Calculated properties

At the r²SCAN level, Zn18NiW17N36 (P3m1) shows a bulk modulus of 274 GPa.
According to r²SCAN, ScInS3 (I41md) has a bulk modulus of 59 GPa.
According to r²SCAN, TaZn2Ga (P4/mmm) has a bulk modulus of 148 GPa.
According to r²SCAN, Cs2K2Au (P4/mmm) has a bulk modulus of 5 GPa.
At the r²SCAN level, Fe3Co4Ge (P4/nmm) shows a bulk modulus of 200 GPa.
At the r2SCAN+rVV10 level, BaDyCuTe3 (Cmcm) shows a bulk modulus of 43 GPa.
At the r²SCAN level, Ti2NbTl (Cmcm) shows a bulk modulus of 125 GPa.
Measurements on Bi2Se3 (R-3m) find a bulk modulus of 53 GPa (rhombohedral tetradymite, 300 K, high-pressure powder XRD). According to r²SCAN, α-bismuth selenide has a bulk modulus of 23 GPa.
According to r2SCAN+rVV10, HfZr (P4/mmm) has a bulk modulus of 98 GPa.
According to r²SCAN, GaZr4Se8 (R-3m) has a bulk modulus of 23 GPa.
At the r²SCAN level, Ca3Ag3GeP2 (P-62m) shows a bulk modulus of 71 GPa.
According to r²SCAN, CsZn4As3 (P4/mmm) has a bulk modulus of 38 GPa.
According to r2SCAN+rVV10, RbSc3S4 (P63/mmc) has a bulk modulus of 74 GPa.
At the r2SCAN+U level, Mg3MoO6 (R-3) shows a bulk modulus of 146 GPa.
At the r²SCAN level, LiAg7Cr8Hf8S32 (Fmm2) shows a bulk modulus of 79 GPa.
At the r²SCAN level, WMnP2 (P63/mmc) shows a bulk modulus of 150 GPa.
At the r2SCAN+rVV10 level, K2Pb2Ge2O7 (P-3) shows a bulk modulus of 47 GPa.
At the r2SCAN+rVV10 level, rock-salt scandium phosphide (Fm-3m) shows a bulk modulus of 105 GPa.
At the r²SCAN level, spinel magnesium indium sulfide shows a bulk modulus of 73 GPa.
According to r²SCAN, HgZnTe2 (P-4m2) has a bulk modulus of 45 GPa.
According to r²SCAN, MgHgSi2P4 (I-4) has a bulk modulus of 82 GPa.
At the r²SCAN level, Ca3(BO3)2 (R-3c) shows a bulk modulus of 97 GPa.
At the r²SCAN level, ThAg2 (P6/mmm) shows a bulk modulus of 90 GPa.
At the r²SCAN level, Cs4BaCl6 (R-3c) shows a bulk modulus of 13 GPa.